DFT results

Crystal; Symmetry; System; Theory; Remark; Computed band-gap energy [eV]; lab value
TiNbGe2Si2(100) surface; C2; 6.4 Å film; DFT (r2SCAN); -; 0.00; -
BaZnAsF; P4/nmm; -; r2SCAN+rVV10; -; 0.58; -
AlN; F-43m; (110) surface, 4.7 Å film; PBE+D3(BJ); -; 1.56; bulk AlN (zincblende, F-43m): band gap = 5.34 eV
CrSBr; Pmmn; -; SCAN; -; 1.30; optical gap = 1.34 eV (295 K, exciton resonance from polarised reflectance)
In3PAs2; Imm2; (100) surface, 6.4 Å film; hybrid DFT (HSE06); -; 1.08; bulk In3PAs2 (alloy, F-43m): band gap = 0.7 eV (0 K, transmission edge and photoluminescence)
Al2GaAs3; P3m1; -; DFT-PBE; -; 1.10; -
YSc3In2N6; Pmm2; -; WC; -; 1.05; -
Zr2SnPtS8; C2/m; two-dimensional structure, 1 layer; LDA (VWN); -; 0.82; -
ZnTiAs2S8; C2; two-dimensional structure, 2 layers; DFT (LDA); -; 0.32; -
alpha-WO3; P4/ncc; -; DFT-PBE; -; 0.89; WO3 (P21/c): band gap = 2.6 eV (n-type)
rock-salt CsF(110) surface; -; 17.1 Å film; RPBE; -; 4.16; bulk CsF (Fm-3m): band gap = 9.9 eV
Pb2TiSnO6; R3m; -; GW (G₀W₀@PBEsol); -; 3.62; -
Hf3GeO8; C2/m; -; DFT (LDA); -; 2.22; -
TaNO; C2/m; -; DFT (LDA); -; 2.11; optical gap = 2.15 eV (roughly, at an unstated temperature)
ordered MoSe1.5Te0.5; Pmc21; two-dimensional structure, 2 layers; HSE06@PBE; -; 1.40; MoSe1.5Te0.5 (alloy, P63/mmc): optical gap = 1.42 eV (1 layer, photoluminescence peak)
Ta2CS; R-3m; -; DFT-PBEsol; -; 0.00; -
HfS3; P21/m; two-dimensional structure, 3 layers; PBE+D3(BJ); -; 1.03; bulk HfS3 (monoclinic P2_1/m, P21/m): band gap = 2.45 eV (single crystal, UV-VIS absorption)
CsO(010) surface; Immm; 12.7 Å film; DFT (r2SCAN); -; 1.63; -
zinc-blende ZnO; -; -; GW (G₀W₀@PBEsol); -; 1.74; band gap = 3.27 eV (zinc blende)
AuScO2(10-10) surface; P63/mmc; 13.9 Å film; DFT (LDA); -; 1.87; -
YAlO3; R-3c; -; DFT-PBEsol; -; 5.05; -
InGa2P3; P3m1; -; HSE06@PBE; -; 1.82; -
Mn2AsPS6; -; sheet; hybrid DFT (HSE06); doubtful; 0.57; -
sinoite (Si2N2O); -; -; HSE06@PBE; -; 6.60; -
In3AlN4; Cm; -; HSE06@PBE; -; 1.24; -
ZnSiN2(11-20) surface; P3m1; 9.1 Å film; DFT-PBE; -; 1.12; -
ordered CdS0.25Te0.5Se0.25; Pmm2; -; PBE0; -; 2.12; -
Al2O3; -; (0001)-oriented film, about 11 Å thick, with In for the outermost Al; DFT (r2SCAN); -; 2.54; -
HgZnSeTe; R3m; (11-20) surface, 8.5 Å film; DFT-PBE; -; 1.50; -
B2 NiAl(110) surface; Pm-3m; 16.2 Å film; optB86b-vdW; -; 0.00; bulk NiAl (CsCl structure, Pm-3m): band gap = 0 eV (metallic, no gap)
TiSiO4(100) surface; C2/m; 8.9 Å film; DFT (r2SCAN); -; 1.77; -
GaAlNP(11-20) surface; P3m1; 8.9 Å film; DFT (LDA); -; 0.47; -